DFT results

| Crystal | Symmetry | Case | Method | Volume [Å³/atom] | lab value |
|---|---|---|---|---|---|
| Al7AuCa2 | P4mm, No. 99 | - | PET-OMAD-S (machine-learned potential) | 20.2 | - |
| zinc blende copper(I) bromide | - | under 1 GPa pressure | GFN1-xTB (tight binding) | 24.0 | CuBr (F-43m) at ambient pressure: volume 23.09 Å³/atom (diffraction) |
| In3NPSb | P1, No. 1 | - | PBEsol | 24.0 | - |
| Cd3HgO4 | Pmmm, No. 47 | - | PET-OMat-S (machine-learned potential) | 14.0 | - |
| AlGa2P2As | P-3m1, No. 164 | - | PET-OMat-S (machine-learned potential) | 17.7 | - |
| Mg4Cl3FAt4 | I-42m, No. 121 | - | r²SCAN+D3(BJ) | 27.4 | - |
| ScCuIn | P63/mmc | - | r²SCAN+SOC | 18.7 | - |
| Hf3SiO8 | Immm, No. 71 | - | r2SCAN | 11.3 | - |
| NaCl-type zinc selenide | - | (001) in-plane biaxial strain of +2% | PET-OMat-S (machine-learned potential) | 19.9 | unstrained ZnSe (F-43m): volume 22.76 Å³/atom (diffraction) |
| GaAlMgO4 | Cmc2_1, No. 36 | - | r2SCAN | 8.9 | - |
| aluminum monoselenide | P6_3/mmc, No. 194 | - | PBEsol+D3(BJ) | 19.0 | - |
| Ni2Cu3Al2 | C2/m | - | BEEF-vdW | 12.3 | - |
| SnThK2S4 | P2/m, No. 10 | - | r2SCAN | 28.1 | - |
| Ga2Al3PAs4 | R3m | - | PET-OMat-S (machine-learned potential) | 23.1 | - |
| FeCo2Mg4 | I4/mmm | - | BEEF-vdW | 16.9 | - |
| PbPtS | Pca2_1, No. 29 | - | PET-MAD-S 1.6 (machine-learned potential) | 20.7 | - |
| SiGe4 | R3m, No. 160 | - | MS2 | 22.3 | - |
| wurtzite-kesterite copper zinc silicon sulfide | - | (100) in-plane biaxial strain of +1.2% | PBEsol | 17.8 | unstrained Cu2ZnSiS4 (Pmn21): volume 18.26 Å³/atom (296 K, diffraction) |
| PtZnAs | F-43m, No. 216 | - | PET-OMat-S (machine-learned potential) | 18.2 | - |
| Cd3Zn3SeTe5 | P3m1 | at 2 GPa | PBEsol | 28.8 | - |
| Ta2TiMo9 | Immm | - | r2SCAN | 15.9 | - |
| AuMgCsSe2 | Cmme, No. 67 | - | PBEsol | 28.8 | - |
| B20 NiSi | P213 | -1% biaxial strain in the (001) plane | AM05 | 11.0 | unstrained NiSi (Pnma): volume 12.10 Å³/atom (diffraction) |
| ScO2 | C2/m | -1.5% uniaxial strain along [100] | PBEsol | 10.3 | - |
| NiPd2RuGe2 | P-4m2, No. 115 | - | vdW-DF3-opt1 | 14.3 | - |
| V4Ta2ZrHfGe4 | I4mm, No. 107 | - | PBEsol | 15.5 | - |
| Ti4C2SbP | P-6m2, No. 187 | - | PET-OMAD-S (machine-learned potential) | 13.3 | - |
| HfLaBa2O6 | C2/m, No. 12 | - | OFR2 | 16.3 | - |
| SnPdMgSrGe | C222_1, No. 20 | - | optB86b-vdW | 22.9 | - |
| aluminum niobate | Pnc2, No. 30 | +0.8% [100] uniaxial strain | TM | 10.1 | - |
| PtZrSe3Te | P3m1, No. 156 | - | r²SCAN+rVV10 | 24.9 | - |
| In7PAs6 | R3m, No. 160 | -2% [11-20] uniaxial strain | PBEsol | 27.5 | - |